Ti$_2$Sn in Cmmm
functional: r2SCAN meta-GGA
remark: without LO-TO splitting
maximum zone-center phonon frequency (no LO-TO splitting): 279 cm-1

FeRhSi2 in P4/mmm
functional: SCAN
net magnetization: 0.29 μB/atom

HfSn2GeO8 in Cmm2
functional: GAM
average ε$_∞$: 4.323
direction-averaged n(0): 2.079

Ba$_4$BiTe$_2$Br in I4/mmm
functional: GAM
wavenumber of the lowest-lying optical phonon at the Brillouin zone centre (negative if imaginary): 39.73 cm-1

La$_3$Zn$_2$Al in P4/mmm
functional: SevenNet-l3i5 (machine-learned potential)
B$_0$: 47 GPa

PbSnTe$_2$ in R3m, under uniaxial strain of +1.2% in the [1-100] direction
functional: HSE06 hybrid DFT
volume per atom: 35.1 Å3/atom

Y$_2$Rh$_6$BC in Fm-3m
functional: DFT (PBEsol)
formation energy per atom: -0.67 eV atom⁻¹

Sr$_2$Zn$_3$ in Immm
functional: mBEEF
remark: doubtful: it includes the strain energy of another functional's geometry
formation energy per atom: -0.22 eV atom⁻¹

SrPtGe$_3$ in I4mm, in the unit cell of SrNiGe$_3$
functional: r2SCAN meta-GGA
remark: without LO-TO splitting
maximum zone-center phonon frequency (no LO-TO splitting): 260 cm-1

MgGa2SiN4 in I-42m
functional: DFT-LDA
volume per atom: 10.8 Å3/atom

tetragonal rutile SnO$_2$
functional: WC
volume per atom: 12.6 Å3/atom
measured: volume = 11.91 Å³/atom (diffraction)

In$_4$TeN$_3$ in Pm-3m
functional: r2SCAN meta-GGA
volume per atom: 17.7 Å3/atom

YNi$_2$GeSb in I4mm
functional: DFT (PBEsol)
mean density of states in a window of roughly ±0.2 eV centred on E$_F$: 0.467 states/eV per atom

Ba$_2$PtAu in Amm2, P = 6 GPa
functional: DFT (PBEsol)
remark: without LO-TO splitting
maximum zone-center phonon frequency (no LO-TO splitting): 129 cm-1

Ni$_5$SiAs in P4/mmm, under uniaxial strain of +1% in the [001] direction
functional: HSE06 hybrid DFT
wavenumber of the lowest-lying optical phonon at the Brillouin zone centre (negative if imaginary): 141.5 cm-1

ordered Ba$_{0.5}$Ca$_{0.5}$F$_2$ in I4$_1$/amd
functional: DFT (PBEsol)
wavenumber of the lowest-lying optical phonon at the Brillouin zone centre (negative if imaginary): 50.72 cm-1
average ε$_∞$: 2.400
direction-averaged n(0): 1.549
birefringence n$_∥$ − n$_⊥$ relative to the optic axis: -0.008